With SevenNet-0 (machine-learned potential), we obtain for RuRh3 in P4/mmm, No. 123 a V/N of 14.2 Å³ per atom.
Calculations on BaAgCuSb2 in P4/nmm, No. 129 with PET-OMat-S (machine-learned potential) yield a V/N of 25.6 Å³ per atom.
Calculations on MgCd3Zn2S6 in P31m, No. 157 with r2SCAN yield a V/N of 22.9 Å³ per atom.
Calculations on Sc4Mo4B5C in P1, No. 1 with PBEsol yield a V/N of 13.6 Å³ per atom.
With optPBE-vdW, we obtain for strontia in P42/mnm, No. 136 a V/N of 23.1 Å³ per atom. In experiments on SrO (Fm-3m), the volume is 17.19 Å³/atom (298 K, diffraction).
With optPBE-vdW, we obtain for WPt3Cu2 in P4/mmm a V/N of 14.7 Å³ per atom.
With r2SCAN, we obtain for BaSr2InGaSn2 in Imm2, No. 44 a V/N of 34.1 Å³ per atom.
With r2SCAN+D3(BJ), we obtain for Ag4Al3 in Cm, No. 8 a V/N of 16.1 Å³ per atom.
Calculations on TaNb2Si4Ge2 in P1, No. 1 with WC yield a V/N of 14.9 Å³ per atom.
With r2SCAN, we obtain for half-Heusler HfRhAs a V/N of 18.3 Å³ per atom.
With r2SCAN, we obtain for Hf4MnFe3 in P4/mmm, No. 123 a V/N of 15.3 Å³ per atom.
Calculations on Ni5PdGe3 in Amm2, No. 38 with r2SCAN yield a V/N of 12.4 Å³ per atom.
Calculations on Ta6Mo2W3Co in Immm, No. 71 with r2SCAN yield a V/N of 16.3 Å³ per atom.
With PET-OMat-S (machine-learned potential), we obtain for B5N4As in I-4m2 a V/N of 7.2 Å³ per atom.
Calculations on CuGa2AsTe2 in F222 with optPBE-vdW yield a V/N of 27.2 Å³ per atom.
With PBEsol, we obtain for CoZnSn in Ama2, No. 40 a V/N of 16.5 Å³ per atom.
Calculations on V8MoW3Ni4 in I4/mmm, No. 139 with HSE06 yield a V/N of 13.1 Å³ per atom.
Calculations on Sc3Ga5N8 in I-4m2 with HSE06 yield a V/N of 12.5 Å³ per atom.
Calculations on HfVN2 in P4/mmm, No. 123 with PBEsol yield a V/N of 10.1 Å³ per atom.
Calculations on Sr2Ni3RuGe4 in C222, No. 21 with HSE06 yield a V/N of 18.1 Å³ per atom.
Calculations on W2MoCrN4 in P-62m with PET-OMat-S (machine-learned potential) yield a V/N of 9.7 Å³ per atom.
Calculations on Hf2RuGe2 in P4/mbm, No. 127 with SevenNet-0 (machine-learned potential) yield a V/N of 17.3 Å³ per atom.
Calculations on Ti3IrRh2 in P4/mmm, No. 123 with r2SCAN+D3(BJ) yield a V/N of 14.5 Å³ per atom.
Calculations on PtCu4 in I4/mmm, No. 139 with SevenNet-l3i5 (machine-learned potential) (remark: doubtful: it relaxed to a cell whose proportions differ from the given one's by over 8%) yield a V/N of 12.7 Å³ per atom.
With N12, we obtain for RuNi2Pt2Pd in I-4m2 (remark: doubtful) a V/N of 13.3 Å³ per atom.
Calculations on CaCu2O3 in Pmmn, No. 59 with PBEsol yield a V/N of 11.8 Å³ per atom.
With WC, we obtain for CuNiAl12 in R-3, No. 148 a V/N of 15.2 Å³ per atom.
Calculations on zinc-blende AlP in F-43m with MACE-MPA-0 (machine-learned potential) yield a V/N of 20.7 Å³ per atom.
With HSE06, we obtain for Na3Ba2SrAsSb2 in Amm2, No. 38 a V/N of 32.7 Å³ per atom.
With HSE06, we obtain for Nb2SnO6 in C2/c a V/N of 13.0 Å³ per atom. Experimentally, it has a volume of 12.87 Å³/atom (diffraction).
Calculations on HfMoN in P4/nmm, No. 129 with MACE-MPA-0 (machine-learned potential) yield a V/N of 13.2 Å³ per atom.
With PET-OMat-S (machine-learned potential), we obtain for ErCu2Si2 in I4/mmm, No. 139 a V/N of 15.5 Å³ per atom.